formula	space group	case	method	remark	calculated band gap [eV]	lab value
Co6BSn2	Fm-3m	(111) surface, 17.2 Å film	r²SCAN	-	0.00	-
Ir₂Si	Pnma, No. 62	-	HSE06	-	0.00	-
BeSnPBi	Cc, No. 9	-	r²SCAN	doubtful: the gap is so narrow that the bands may be crossed or inverted	0.10	-
Cu₂ZnSiO₄	C2/m, No. 12	(010)-oriented surface, 4.2 Å film	HSE12	-	2.02	-
La2AgCu	P4/mmm	(110) surface, 5.2 Å film	HSE06	-	0.00	-
Ba₃Ag₂Sn₂	-	(001)-cut slab, about 8 Å thick (on the ordered crystal's own axes), with Pb for the outermost Sn	HSE06	-	0.00	-
MoSeTe	Imm2, No. 44	atomically thin sheet, 1 layer	HSE06	-	1.61	-
Sc₄PtNi₂Au	R-3m, No. 166	(10-10)-oriented surface, 6.6 Å film	HSE03	-	0.00	-
RhTeCl	C2/m, No. 12	atomically thin sheet, 2 layers	r2SCAN+D3(BJ)	-	1.15	bulk RhTeCl (C2/m): band gap 0.7 eV (295 K, transmission EELS excitation onset)
iron monoboride	Cmcm, No. 63	(100)-oriented surface, 5.7 Å film	PBEsol+DMFT	-	0.00	bulk FeB (Pnma): band gap 0 eV (a metal, no gap)
sodium monophosphide	P2₁2₁2₁, No. 19	(001)-oriented surface, 10.0 Å film	r²SCAN	-	1.44	-
Y2CuTe	Cmcm	(001) surface, 8.7 Å film	r²SCAN	-	0.00	-
Fe₃AlGe	R-3m, No. 166	-	PBEsol+DMFT	-	0.00	-
Mg2Ge2PAs3	P1	-	B1WC	-	1.85	-
La₄Ag₂O	I4/mmm, No. 139	(001)-oriented surface, 15.1 Å film	HSE06	-	0.00	-
La2Pd2Pt2AgGa3	I212121	-	HSE06	-	0.00	-
Ca₂Pb₂Te₃S	I4/mmm, No. 139	-	r²SCAN	-	1.33	-
LaNi4Si2	I4/mcm	(101) surface, 10.3 Å film	r2SCAN+rVV10	-	0.00	-
Sn₄HfZr₃S₁₂	Pm, No. 6	-	HSE06	-	1.68	-
MgAuIn	F-43m	(110) surface, 6.8 Å film	HSE06	-	0.00	-
Ti₅Ge	Cmmm, No. 65	(100)-oriented surface, 3.9 Å film	LDA	-	0.00	-
CsFeGaF6	P312	(11-20) surface, 10.8 Å film	HISS	-	4.98	-
MgLa₃Al₂	P-3m1, No. 164	(11-20)-oriented surface, 8.0 Å film	HSE06	-	0.00	-
Hg₄ZnS₅	I-4m2, No. 119	(100)-oriented surface, 4.1 Å film	HSE12	-	2.53	-